1. Rb2ThAu2Se4 (C2/m): DFT-PBEsol ΔHf -1.04 eV/atom
2. SrMgCu2Cd2 (P-3m1): DFT-r2SCAN (remark: without LO-TO splitting) highest Γ-point phonon frequency 214 1/cm
3. PtSi2 (Fm-3m): DFT-r2SCAN average volume per atom 16.0 Å³ per atom
4. SrAg2O2 (I4_1/amd): DFT-PBEsol (remark: doubtful: two programs disagree under PBEsol) C44 3.30 GPa
5. VMoSe3Te (P3m1): rVV10 total magnetic moment per atom 0.15 μ_B/atom
6. ordered Mg0.5Zn0.5Hf1.5Zr0.5 (I4/mmm): vdW-DF2 density of states within about 0.4 eV of the Fermi energy 0.907 states/eV per atom, enthalpy of mixing ΔH_mix from the P4/mmm end members MgZr4Zn and MgHf4Zn 5.483 meV/atom
7. SrIr2As2 (I4/mmm): PET-OMAD-S (machine-learned potential) C44 7.75 GPa, Hill-averaged Poisson ratio 0.358
8. Li2Al (C2/m): r²SCAN+SOC average volume per atom 17.0 Å³ per atom
9. CoPt7 (Fm-3m): PET-OMat-S (machine-learned potential) (remark: without LO-TO splitting) highest Γ-point phonon frequency 193 1/cm
10. MgHfO3 (R-3): SCAN+rVV10 (remark: doubtful) hole eff. mass (directional harmonic avg.) 2.078 m0
11. Ta2W7 (P-3m1): EAM (force field) C44 128.8 GPa, Hill-averaged Poisson ratio 0.295, longitudinal acoustic velocity (polycrystalline average) 4.956 km/s, vt (polycrystal) 2.674 km/s, Debye temperature from elastic constants 351.0 K
12. ZnAl2HfO6 (R3): DFT-PBEsol C13 101.5 GPa, C33 268.0 GPa, C44 83.29 GPa, Hill-averaged Poisson ratio 0.292, longitudinal acoustic velocity (polycrystalline average) 6.863 km/s, vt (polycrystal) 3.723 km/s
13. stannite ZnAg2SnTe4: MACE-MPA-0 (machine-learned potential) Voigt–Reuss–Hill shear modulus 10.53 GPa, aggregate Young's modulus Y (VRH) 28.75 GPa, C11 41.60 GPa, C12 31.45 GPa, C13 31.61 GPa, C33 47.79 GPa
14. ZrNbP2 (R3m): SCAN average volume per atom 17.2 Å³ per atom
15. Mn2AlB2 MAB phase, +3% (001) biaxial strain: HSEsol (remark: doubtful: the run may have ended in a false, metastable or unconverged electronic or spin state) density of states within about 0.2 eV of the Fermi energy 0.240 states/eV per atom, spin polarization ratio near the Fermi energy -19.14 %, largest on-site spin moment 0.951 Bohr magnetons; vs experiment: unstrained Mn2AlB2 (Cmmm): ordered moment = 0.71 μB (for Mn, 1.6 K, neutron powder diffraction)
16. NiB (Pnma): DFT-PBEsol EPC constant λ 0.300, electron mean free path λ (300 K) 7.268 nm
17. TlPF6 (R-3m): DFT-r2SCAN ΔHf -2.71 eV/atom
18. Y2Ni2Ga (Immm), +1.5% (001) biaxial strain: optB86b-vdW density of states within about 0.2 eV of the Fermi energy 0.705 states/eV per atom, strain energy per atom 3.838 meV/atom, avg. in-plane stress (+ = tension) 2.206 GPa
19. CdInAsS (R3m), +1.5% uniaxial strain along [0001]: MACE-MPA-0 (machine-learned potential) strain energy per atom 1.584 meV/atom, uniaxial normal stress (compression negative) 1.208 GPa
20. ordered Si0.75Ge0.25S (Cm): DFT (LDA) highest zone-center phonon frequency of the computed cell 578.9 1/cm, enthalpy of mixing ΔH_mix from the Cmc21 end members SiS and GeS 2.652 meV/atom
21. ordered Sn0.25Si0.75 (Cmcm), -2.25% (100) biaxial strain: DFT-PBEsol cell parameter a 8.321 Å, b-axis length 11.27 Å, lattice parameter c 3.835 Å, crystal density 3.749 g/cm³, average nearest-neighbour interatomic distance 2.403 Å, shortest Si–neighbor distance in the first coordination shell 2.345 Å
22. ordered Ba0.5Sr0.5F2 (P4/mmm): DFT-HSE06 computed band gap 8.64 eV
23. t-ZrO2, +4.5% [100]/[001] shear strain: DFT-PBEsol lowest zone-center optical phonon frequency (negative if imaginary) 121.5 1/cm, average high-frequency dielectric constant 5.569, long-wavelength refractive index n∞ averaged over polarisation directions 2.360; vs experiment: ZrO2 (tetragonal, P42/nmc): refractive index = 2.05 (film, visible region, approximate); unstrained ZrO2 (tetragonal, P42/nmc): electronic permittivity = 4.9 (orientation average)
24. Al2S2ClBr (Cm), +1.2% biaxial strain in the (010) plane: rVV10 lowest zone-center optical phonon frequency (negative if imaginary) 50.31 1/cm
25. CuInSSe (I2_12_12_1): DFT-HSE06 computed smallest valence-to-conduction band gap at the same k-point 0.980 eV; vs experiment: CuInSSe (I-42d): band gap = 1.25 eV (powder, diffuse reflectance)
26. CuBO2 (C2/m): DFT-PBEsol crystal density 4.066 g/cm³, average nearest-neighbour interatomic distance 1.576 Å, cell parameter a 9.202 Å, b-axis length 4.061 Å, lattice parameter c 5.090 Å, cell angle beta (conventional cell) 114.0 degrees
27. YScO3 (P21/m): r²SCAN+rVV10 average volume per atom 12.5 Å³ per atom
28. TiFeNiAl (F-43m), +1.5% (001) biaxial strain: DFT-r2SCAN lowest zone-center optical phonon frequency (negative if imaginary) 210.2 1/cm
29. HfSn2SiO8 (Cmm2): MS0 (remark: doubtful: it includes the strain energy of another functional's geometry) ΔHf -2.46 eV/atom
30. KGeO3 (P4mm): DFT-PBEsol (remark: doubtful: the cell is unstable against strain in DFT) C11 153.2 GPa, C12 95.22 GPa, C13 38.42 GPa, C33 80.81 GPa, C44 28.30 GPa
31. NbNi (P4/mmm): DFT-r2SCAN phonon-limited in-plane resistivity ρab at 300 K 15.96 micro-ohm cm, c-axis resistivity due to electron-phonon scattering at 300 K 13.86 micro-ohm cm, EPC constant λ 0.609, electron mean free path λ (300 K) 4.525 nm; vs experiment: NbNi (amorphous): resistivity = 195 μΩ cm (metallic glass)
32. Ni6InSb (P-6m2): MACE-MPA-0 (machine-learned potential) average volume per atom 12.9 Å³ per atom